| Compound | Symmetry | Case | Functional | Remark | Result | lab value |
|---|---|---|---|---|---|---|
| In3PAs2 | Imm2 | - | PBEsol | - | calculated band gap 0.0 eV | In3PAs2 (alloy, F-43m): band gap 0.7 eV (0 K, transmission edge and photoluminescence) |
| CuAu₁₁Si₂ | Immm, orthorhombic | middle impurity pair | PBEsol | - | density of states within about 0.4 eV of the Fermi level 0.310 states/eV per atom; interaction energy of the pair (negative for attraction) -0.052 eV | - |
| Ge₄Si₁₁C | Pm, monoclinic | neutral Va(Si) center (site 3 of 11), vs. pure elements, 32 atoms/cell | r²SCAN | - | formation energy 2.9 eV | - |
| ordered GaSe₀.₇₅S₀.₂₅ | Cm, monoclinic | - | rev-vdW-DF2 | - | volume 24 Å³ per atom | - |
| ScZrIn | - | (100)-cut slab, approximately 8 Å thick | HISS+SOC | - | density of states within about 0.2 eV of the Fermi level 0.675 states/eV per atom | - |
| Hf₂InN | R3m, rhombohedral | neutral Nᵢ center, vs. pure elements, 28 atoms/cell | HSE06 | doubtful: it includes the strain energy of another functional's geometry | formation energy 0.5 eV | - |
| LaAgCu₂F₈ | C2, monoclinic | Au(Cu) center (site 2 of 2), 1 in every 4 substituted | HSE06 | - | calculated widest gap near the Fermi level 3.071 eV; calculated gap between filled and empty levels 0.000 eV | - |
| HfMoPt₄Si₆ | Pm, monoclinic | Ge(Si) center (next to 2 Hf, 2 Mo and 2 Pt), 1 in every 12 substituted | HSE06 | - | density of states within about 0.4 eV of the Fermi level 0.219 states/eV per atom | - |
| Sc4C2SSe | P-6m2 | (11-20) surface, 8.6 Å film | HISS+SOC | - | calculated band gap 1.2 eV | - |
| EuC2 | I4/mmm | (100) surface, 7.6 Å film | HISS | - | magnetic moment 2.3 μB per atom | - |
| Hf₂Ge | P-62m, hexagonal | Ti(Hf) center (11-fold site), 1 in every 18 substituted | HSE06 | - | substitution energy 0.5 eV | - |
| Sc4Al3N7 | Cm | S substituting for N (site 4 of 7), 1 in 21 | MACE-MPA-0 (machine-learned potential) | - | substitution energy 1.7 eV | - |
| GaAl₃N₃As | P3m1, trigonal | neutral Va(As) center, 32-atom simulation cell | mBEEF | - | density of states within about 0.4 eV of the Fermi level 0.131 states/eV per atom | - |
| CaCu₃O₄ | Cmmm, orthorhombic | Y(Ca) center, 1 in every 4 substituted | BEEF-vdW | doubtful: it includes the strain energy of another functional's geometry | substitution energy -1.9 eV | - |
| CuZn2P2O8 | P-1 | neutral O vacancy (site 3 of 4), 26-atom cell | HSE06 | doubtful | calculated widest gap near the Fermi level 2.326 eV | - |
| SrLu₂O₄ | I4₁/amd, tetragonal | N(O) center, 1 in every 16 substituted | r²SCAN | - | lattice constant a 6.825 Å; lattice constant c 9.653 Å; mean distance from the doped site to its 4 nearest neighbours 2.324 Å; change in volume per atom 0.559 % | - |
| Ti₂Pt₂InBi | I-42d, tetragonal | - | MACE-MPA-0+D3(BJ) (machine-learned potential) | - | lowest optical phonon at the zone centre (negative if imaginary) 70.12 cm⁻¹ | - |
| Pt₃Ni₅(110) surface | P4/mmm, tetragonal | 9.4 Å thick film | HSE06 | doubtful: it includes the strain energy of another functional's geometry | surface energy 1.5 J/m² | - |
| Cs₂AgAuCl₂Br₄ | I4/mmm, tetragonal | I(Cl) center, 1 in every 8 substituted | PET-OMat-S+D3(BJ) (machine-learned potential) | - | substitution energy 0.7 eV | - |
| SrPb₃Ti₄O₁₂ | Amm2, orthorhombic | neutral Va(Pb) center (site 1 of 3), 40-atom simulation cell | r²SCAN0 | - | calculated gap between filled and empty levels 2.485 eV | - |
| Fe₄Ni₃(11-20) surface | R3m, rhombohedral | 4.9 Å thick film | r²SCAN | - | magnetic moment 2.0 μB per atom | - |
| PbSn₃SeS₃ | Cm, monoclinic | - | r²SCANh | - | calculated band gap 1.0 eV | - |
| SrMg₂Zn₂In₂ | R-3m, rhombohedral | neutral Va(Zn) center, 49-atom simulation cell | r²SCAN | - | density of states within about 0.4 eV of the Fermi level 0.296 states/eV per atom | - |
| Na₂LaReN₄ | C2, monoclinic | - | r²SCAN0 | - | calculated band gap 3.6 eV | - |